Calculated properties

Calculations on ZnSnSe<sub>2</sub> (R3m, no. 160) with rev-vdW-DF2 yield a calculated VBM–CBM gap of 0.4 eV.
With HSE06@PBE, we obtain for a neutral missing O atom in rutile germanium(IV) oxide (P4<sub>2</sub>/mnm, no. 136) (24-atom simulation cell) a calculated maximum gap around the Fermi energy of 1.881 eV and a calculated HOMO-LUMO gap of 1.881 eV. When undoped GeO2 (rutile, P42/mnm) is measured, the band gap is 4.68 eV (10 K, optical absorption).
Calculations on a freestanding sheet of ZrSeTe (P3m1, no. 156) (5-layer) with r2SCAN+D3(BJ) yield a workfunction of 5.0 eV.
Calculations on a (110) slab of CsCl-type caesium bromide (d<sub>slab</sub> = 9.0 Å) with HSE06@PBE yield a conduction band minimum below the vacuum level of 1.1 eV.
With PET-OMat-S (machine-learned potential), we obtain for the (10-10) surface of NiAs-type IrSn (P63/mmc) (6.9 Å film) a surface energy of 1.1 J/m^2.
With GGA-PBEsol, we obtain for a (11-20) slab of L11 CuNi (d<sub>slab</sub> = 6.2 Å) a workfunction of 4.6 eV.
Calculations on a (101) slab of bismuth oxytelluride (Bi<sub>2</sub>O<sub>2</sub>Te) (I4/mmm, no. 139) (d<sub>slab</sub> = 7.7 Å) with PBE+D4 yield an IP of 4.2 eV.
With r²SCAN, we obtain for a (001) slab of Ag<sub>2</sub>Li (P2/m, no. 10) (d<sub>slab</sub> = 6.7 Å) a workfunction of 3.9 eV.
Calculations on a freestanding sheet of orthorhombic stannous selenide (Pnma, no. 62) (3-layer) with HSE06@PBE yield a calculated direct band gap of 1.606 eV. As measured, bulk SnSe (orthorhombic (GeS-type, Pnma)) has a smallest direct gap of 1.07 eV (single crystal, 20 K, photoreflectance).
With GGA-PBEsol, we obtain for the (110) surface of tetragonal SiS2 (I-42d) (11.4 Å film) an IP of 6.7 eV.
Calculations on Sb substituting for Si (next to 2 C) in Si<sub>4</sub>CGe<sub>3</sub> (Amm2, no. 38) (substitution level 1/16) with GGA-PBE yield a ΔE<sub>sub</sub> of -0.4 eV.
Calculations on the (11-20) surface of KScO2 (R-3m) (8.0 Å film) with SevenNet-l3i5 (machine-learned potential) yield a surface energy of 0.9 J/m^2.